r2SCAN run on CuIn2O6Sn [P-6m2], -1% biaxial strain in the (0001) plane finished: DOS within ~0.2 eV of E_F = 0.092 states/eV per atom, spin polarisation in the vicinity of the Fermi level = -52.15 %, largest local magnetic moment (spin contribution) = 0.735 Bohr magnetons, energy difference ΔE with respect to the unstrained lattice = 2.035 meV atom⁻¹, avg. in-plane stress (+ = tension) = -2.578 GPa
LAK run on Ta5NbN3 [Cm] finished: DOS within ~0.2 eV of E_F = 0.318 states/eV per atom
PBEsol run on AlFe3H [Pm-3m], -2.4% uniaxial strain along [110], other dimensions held finished: total magnetic moment per atom = 1.2 Bohr magnetons per atom
PBEsol run on O2Zr [Pbca] finished: density ρ = 5.171 g/cm3, avg. NN distance r_NN = 2.051 Å, a = 5.526 Å, b lattice parameter = 9.952 Å, unit-cell edge length c = 5.756 Å, mean bond length between the Zr site and its 6 nearest neighbours = 2.096 Å [experiment: a = 10.086, b = 5.261, c = 5.091 Å (powder, time-of-flight neutron diffraction, on the paper's own axes); O2Zr (monoclinic, P21/c): density = 5.65 g/cm³]
GW (G0W0 from PBE) run on AsSc [F-43m] finished: calculated E_g^dir = 2.415 eV
PBE run on YInN2 [P4/mmm] finished: incompressibility = 151 GPa
SevenNet-l3i5 (machine-learned potential) run on GeN2Zr [R-3m] finished: c44 = 4.48 GPa, Hill-averaged Poisson ratio = 0.433, v_L (polycrystal) = 6.120 km/s, aggregate shear-wave velocity V_S = 2.110 km/s, Debye characteristic temperature from elastic data = 300.1 K
rev-vdW-DF2 run on Pt2SSe7Sn2 [P3m1] finished: a = 3.794 Å, unit-cell edge length c = 22.04 Å, density ρ = 7.330 g/cm3, avg. NN distance r_NN = 2.621 Å
rVV10 run on Bi2CuScSe5 [P3m1] finished: calculated bandgap energy = 0.0 eV
PBEsol run on Sc2Sb2Se3Te3, sheet (remark: doubtful) finished: VBM depth below vacuum = 5.4 eV
HSE06@PBE run on Li2NO2P [Cmc21], +1% biaxial strain in the (010) plane finished: calculated E_g^dir = 7.351 eV
PET-OMat-S (machine-learned potential) run on AlLaO4Sr [I4mm] finished: volume per atom = 13 A^3/atom
MACE-MPA-0+D3(BJ) (machine-learned potential) run on HfO6Pb2Ti [P4mm], -1% uniaxial strain along [001] finished: energy difference ΔE with respect to the unstrained lattice = 0.453 meV atom⁻¹, uniaxial stress (tension positive) = -1.116 GPa
MACE-MPA-0 (machine-learned potential) run on O4SiSn [Cmmm], -0.75% biaxial strain in the (010) plane finished: volume per atom = 10 A^3/atom
r2SCAN+rVV10 run on BN [P63/mmc], +2% biaxial strain in the (0001) plane, other dimensions held (remark: without LO-TO splitting) finished: highest phonon wavenumber at q = 0 (without LO–TO splitting) = 1266 cm-1 [experiment: unstrained BN (hexagonal, AA' stacking, P63/mmc): highest zone-centre phonon = 1367 cm⁻¹ (infrared spectroscopy)]
HSEsol run on Ruddlesden-Popper O4Sr2Ti finished: calculated E_g^dir = 3.631 eV
PBEsol run on CuAl2-type CrSb2 [I4/mcm], spins ferromagnetic finished: a = 6.415 Å, unit-cell edge length c = 5.659 Å, density ρ = 8.430 g/cm3, avg. NN distance r_NN = 2.795 Å [experiment: CrSb2 (loellingite, Pnnm): density = 7.25 g/cm³ (80 K)]
SevenNet-l3i5+D3(BJ) (machine-learned potential) run on MoSe6Te2W3 [Pm], -0.8% biaxial strain in the (001) plane finished: volume per atom = 21 A^3/atom
PBE run on CsSrF3 [Pm-3m] (remark: without LO-TO splitting) finished: highest phonon wavenumber at q = 0 (without LO–TO splitting) = 323 cm-1
PBE run on FeLiO2 [R3m] (remark: not the ground state) finished: volume per atom = 10 A^3/atom
r2SCAN run on BiO6V2 [P42/mnm] finished: largest local magnetic moment (spin contribution) = 0.780 Bohr magnetons
PBE run on Si4Ti3Zr [Pmm2] finished: ΔE_f = -0.5 eV/atom
HSE03 run on LaO6Sc2Y [P4/mmm] finished: calculated bandgap energy = 3.7 eV
MACE-MPA-0 (machine-learned potential) run on C4Nb3Ta3 [P3m1] finished: c11 = 424.6 GPa, c12 = 242.7 GPa, c13 = 185.5 GPa, c33 = 449.6 GPa, c44 = -390.6 GPa